{"compound": "CePd2Al2", "space_group": "P4/nmm", "system": "(110) face", "method": "r²SCAN", "surface energy σ [J m-2]": 1.43}
{"compound": "CrSi", "space_group": "P2_13", "method": "r²SCAN", "compression modulus [GPa]": 159}
{"compound": "Re2Ir3Al", "space_group": "Cmmm", "method": "r²SCAN", "ρ [g cm⁻³]": 18.74, "decomposition energy ΔEd (compound minus competing phases) [meV atom⁻¹]": 219, "cohesive energy Ec [eV atom⁻¹]": 6.95, "DOS at the Fermi level [per eV per atom]": 0.68}
{"compound": "Fe2AlB2", "space_group": "Cmmm", "system": "(111) surface", "method": "r²SCAN", "work function [eV]": 4.87}
{"compound": "Hf3ZrC2", "space_group": "R-3m", "method": "the RPA on the bulk modulus (on r2SCAN's orbitals)", "bulk modulus K calculated within the RPA [GPa]": 147}
{"compound": "Zn4MnS5", "space_group": "P3m1", "system": "(10-10) face", "method": "r²SCAN", "surface energy σ [J m-2]": 0.53}
{"compound": "CuV2O6", "space_group": "P-1", "method": "HSEsol", "remark": "the magnetic order is undecided", "maximum local magnetic moment [Bohr magnetons]": 0.75, "Js [T]": 0.10, "energetic preference for ferromagnetism over the lowest-lying alternative ordering [meV per magnetic atom]": 0.0, "observed": "ordered moment 0.72 μB (for Cu, assuming one of two possible magnetic structures, extrapolated to 0 K, by neutron diffraction, on a powder)"}
{"compound": "SiPN3", "space_group": "Pmn21", "method": "diffusion Monte Carlo on cohesion (with LDA's fixed nodes)", "DMC atomization energy per atom [eV atom⁻¹]": 5.286}
{"compound": "Li2AgP", "space_group": "P6_3/mmc", "method": "r²SCAN", "atomic volume [A^3/atom]": 15.6}
{"compound": "LiAlAs2O7", "space_group": "C2", "method": "HSE06", "calculated Eg^dir [eV]": 5.70}
{"compound": "TlSe-type InGaTe2", "space_group": "I4/mcm", "method": "r²SCAN", "total magnetic moment per atom [μB/atom]": 0.00}
{"compound": "Co2ZrAl", "space_group": "Fm-3m", "system": "double counting: fixed, bands: r2scan, kelvin: 600", "method": "r2SCAN+DMFT at 600 K with a fixed double counting, paramagnetic", "gap in the paramagnetic DMFT spectral function [eV]": 0.0, "maximum single-axis long-lived local moment of the paramagnetic phase from DMFT [Bohr magnetons]": 0.38, "largest instantaneous local magnetic moment along one axis from DMFT [Bohr magnetons]": 1.41}
{"compound": "fluorite-type SrCl2", "space_group": "Fm-3m", "method": "diffusion Monte Carlo on cohesion (with LDA's fixed nodes)", "DMC atomization energy per atom [eV atom⁻¹]": 4.33, "observed": "cohesive energy 295.2 kcal/mol"}
{"compound": "Mg3ZnO4", "space_group": "Pm-3m", "method": "HSE06", "calculated Eg^dir [eV]": 5.33}
{"compound": "RbSc2F7", "space_group": "Cmmm", "method": "r²SCAN", "ρ [g cm⁻³]": 3.58, "decomposition energy ΔEd (compound minus competing phases) [meV atom⁻¹]": -10, "cohesive energy Ec [eV atom⁻¹]": 5.56}
{"compound": "Cu5FeO8", "space_group": "P-1", "method": "r2SCAN+U", "shear modulus [GPa]": 39, "Young's modulus [GPa]": 104}
{"compound": "DyAuGe", "space_group": "P6_3mc", "method": "r²SCAN", "remark": "4f moments left out", "total magnetic moment per atom [μB/atom]": 0.00}
{"compound": "Mn2Fe7", "space_group": "P-3m1", "system": "(10-10) face", "method": "r²SCAN", "work function [eV]": 4.07}
{"compound": "Nb5V", "space_group": "C2/m", "method": "r²SCAN", "ρ [g cm⁻³]": 8.17, "decomposition energy ΔEd (compound minus competing phases) [meV atom⁻¹]": 37, "cohesive energy Ec [eV atom⁻¹]": 6.12, "DOS at the Fermi level [per eV per atom]": 1.18}
{"compound": "K3YF6", "space_group": "P21/c", "method": "diffusion Monte Carlo on cohesion (with LDA's fixed nodes)", "DMC atomization energy per atom [eV atom⁻¹]": 4.773}
{"compound": "rock-salt CaTe", "space_group": "Fm-3m", "method": "r²SCAN", "ρ [g cm⁻³]": 4.29, "decomposition energy ΔEd (compound minus competing phases) [meV atom⁻¹]": -1006, "cohesive energy Ec [eV atom⁻¹]": 4.10, "observed": "density 4.33 g/cm³ (B1), cohesive energy 662 kJ/mol (heats of formation)"}
{"compound": "Ti3O(PO4)3", "space_group": "P2_1/m", "method": "r2SCAN+U", "calculated band gap [eV]": 1.07}
{"compound": "MgIn2Te2Se2", "space_group": "C2", "method": "r²SCAN", "ΔHf [eV atom⁻¹]": -0.77}
{"compound": "RhBO3", "space_group": "R-3c", "method": "r²SCAN", "shear modulus [GPa]": 118, "Young's modulus [GPa]": 303}